Pt2Cu4Al9 (P-3m1), using the Ni2Cu4Al9 cell parameters | LDA | DOS within ~0.4 eV of E_F: 0.234 states/eV per atom
C2N4O4S3 (C2/c) | PBEsol+D3 | m_e*: 3.25 m0
Co4Ni3Al (P2/m) | MACE-MPA-0 (machine-learned potential) (remark: without LO-TO splitting) | highest-frequency Γ mode without LO–TO splitting: 334 1/cm
Mn3FePt2 (P4/mmm) | LDA | net magnetization: 1.74 Bohr magnetons per atom
Ba5P2OSe (P4/mmm) | r2SCAN | E_f: -1.78 eV/atom
C6HBr2N3O6 (C2), under 1.5 GPa pressure | rVV10 | lowest Γ-point phonon frequency excluding acoustic modes (imaginary reported as negative): 50.15 1/cm
Ta3NiO8 (Cm) | MACE-MPA-0 (machine-learned potential) | Hill shear modulus: 45.79 GPa | E_Hill: 124.9 GPa | Poisson's ratio (Hill): 0.364 | polycrystalline P-wave velocity: 5.357 km s⁻¹ | transverse sound velocity v_t of the polycrystalline aggregate: 2.480 km s⁻¹ | θ_D from the mean sound velocity: 348.8 K
Ag5Al4 (Immm) | PET-OMAD-S (machine-learned potential) | E_f: -0.08 eV/atom
Ba3Ni2O6 (I4/mmm), -2.4% biaxial strain in the (100) plane | LDA | DOS within ~0.4 eV of E_F: 0.703 states/eV per atom | spin polarization near the Fermi level: -0.84 % | largest on-site spin moment: 0.305 μ_B
RnF3 (P2_1/c) | PET-MAD-S 1.6+D3(BJ) (machine-learned potential) | bulk modulus K: 17 GPa
BaBiO3 (Pm-3m) | LAK | DOS within ~0.2 eV of E_F: 0.156 states/eV per atom
CrRuFeGa (F-43m), using the CrRuFeAl cell parameters | PBEsol+DMFT | largest lasting magnetic moment of any d shell in the paramagnetic regime: 1.378 μ_B | largest unscreened (instantaneous) d-shell local moment: 2.350 μ_B | quasiparticle mass enhancement: 2.354
Ca2LaBiO6 (R-3) | r2SCAN | V/N: 15.5 Å3/atom
SrMg2Nb2O8 (R3m) | SevenNet-l3i5 (machine-learned potential) | V/N: 14.4 Å3/atom
ordered In0.5Ga0.5N (P-3m1) | r2SCAN | 50th-percentile optical transition energy: 6.081 eV
Ba2ZnPBi (Cmc2_1) | SG4 | computed VBM–CBM gap: 0.00 eV
CoAl2 (Fm-3m) | PET-OMat-S (machine-learned potential) | polycrystalline P-wave velocity: 6.528 km s⁻¹ | transverse sound velocity v_t of the polycrystalline aggregate: 3.274 km s⁻¹ | θ_D from the mean sound velocity: 442.3 K
FePdNi (Amm2) | PBEsol | computed VBM–CBM gap: 0.00 eV
Mn3Pt (P-4m2), +1.5% isotropic strain within the (100) plane | PBEsol | DOS within ~0.4 eV of E_F: 1.050 states/eV per atom | largest on-site spin moment: 2.752 μ_B | E_strain: 2.219 meV per atom | direction-averaged in-plane stress σ_ip (positive for tension): 2.135 GPa; vs experiment: unstrained Mn3Pt (Pm-3m): ordered moment = 3 μB (for Mn, 77 K, neutron powder diffraction)
Zn4S2SeTe (Pm) | HSE06 | computed VBM–CBM gap: 1.66 eV
ordered LuW0.5Mo0.5 (P4mm) | PBEsol | DOS within ~0.2 eV of E_F: 0.799 states/eV per atom | mean Fermi velocity ⟨v_F⟩: 3.486 10⁵ m/s
Ga2SbPAs2 (P3m1), using the Ga2AlPAs2 cell parameters | PBEsol | computed VBM–CBM gap: 0.00 eV
HfZrNb2Ga2 (I4mm) | r2SCAN | reflectance R at λ = 589 nm: 50.46 % | refractive index at 589 nm: 2.980 | extinction coefficient k at 589 nm: 2.867 | refractive index at 193 nm: 1.980 | extinction coefficient k at 193 nm: 1.995
SrPb2Te3 (P-3m1) | r2SCAN+rVV10 | m_e*: 0.20 m0